{"compound": "Cs2O2", "space_group": "Immm", "method": "r2SCAN meta-GGA", "ρ_calc [g/cm^3]": 4.70, "signed distance to the hull of all other phases (positive above) [meV/atom]": -84, "cohesive energy of the solid [eV atom⁻¹]": 2.91, "measured": "density = 4.74 g/cm³ (powder, X-ray density)"}
{"compound": "CuHgSBr", "space_group": "Pmc21", "method": "r2SCAN+D4", "volume per atom [A^3/atom]": 23.6, "measured": "CuHgSBr (Pbam): volume = 23.74 Å³/atom (diffraction)"}
{"compound": "Sc2Rh3Zn", "space_group": "P-3m1", "method": "r2SCAN meta-GGA", "lowest Drude plasma frequency in any crystal direction [eV]": 4.40, "maximum plasma frequency over all directions [eV]": 4.64, "Fermi velocity (RMS average) [10⁵ m/s]": 7.15, "resistivity–mean free path product [10⁻¹⁶ Ω m²]": 17.7, "resistivity times electron mean free path along the axis where the product is smallest [10⁻¹⁶ Ω m²]": 17.2, "resistivity times electron mean free path along the axis where the product is largest [10⁻¹⁶ Ω m²]": 18.8}
{"compound": "CsY(CO3)2", "space_group": "R-3m", "method": "HSE06 hybrid DFT", "remark": "without LO-TO splitting", "highest optical phonon frequency at Γ [cm⁻¹]": 1470}
{"compound": "Y3Ag3Sb4", "space_group": "I-43d", "method": "r2SCAN meta-GGA", "ρ_calc [g/cm^3]": 7.31, "signed distance to the hull of all other phases (positive above) [meV/atom]": 125, "cohesive energy of the solid [eV atom⁻¹]": 3.83}
{"compound": "Li3PO2S2", "space_group": "P2_1/c", "method": "r2SCAN+rVV10", "ΔHf [eV atom⁻¹]": -1.83}
{"compound": "Y2PtCu", "space_group": "Fm-3m", "method": "r2SCAN meta-GGA", "solar absorptance αs (flat surface) [%]": 38, "plasmonic figure of merit −ε′/ε″ at 633 nm": 0.90, "reflectance R at λ = 633 nm [%]": 55, "visible light transmittance of a film 10 nm thick [%]": 59}
{"compound": "Lu5YPd4", "space_group": "P4/mmm", "method": "r2SCAN meta-GGA", "ΔHf [eV atom⁻¹]": -0.73}
{"compound": "Mg3Ga4Se4S5", "space_group": "P-3m1", "method": "HSE06 hybrid DFT", "calculated min. direct gap [eV]": 2.41}
{"compound": "NbTe4I", "space_group": "P-1", "method": "r2SCAN+D4", "ΔHf [eV atom⁻¹]": -0.39}
{"compound": "Ba3Pb5S8", "space_group": "R3m", "method": "r2SCAN meta-GGA", "effective hole mass mh* along the direction of smallest mass [m0]": 0.29, "highest hole effective mass in any crystal direction [m0]": 0.31, "density of states effective mass of holes mdh [m0]": 0.28, "VB1–VB2 splitting at the VBM [eV]": 1.27, "smallest energy separation to the next band among states near the valence band maximum [eV]": 0.99, "magnitude of the exchange splitting of the valence band edge [eV]": 0.00}
{"compound": "Rb2BaTe2", "space_group": "P-3m1", "system": "element: Ba", "method": "PET-MAD, harmonic (on a structure that the potential relaxed and DFT didn't)", "minimum optical mode frequency at Γ from a machine-learning force field (MLFF, imaginary modes negative) [cm⁻¹]": 51, "ω_max(Γ) (MLIP, no LO-TO splitting) [cm⁻¹]": 103, "MLIP-predicted frequency of the softest cell-doubling mode (negative for an unstable mode) [cm⁻¹]": 23, "imaginary soft-mode frequency from an ML potential (most negative value, 0 if none) [cm⁻¹]": 0, "MLIP maximum phonon frequency [cm⁻¹]": 125, "average phonon frequency from a machine-learning interatomic potential [cm⁻¹]": 73}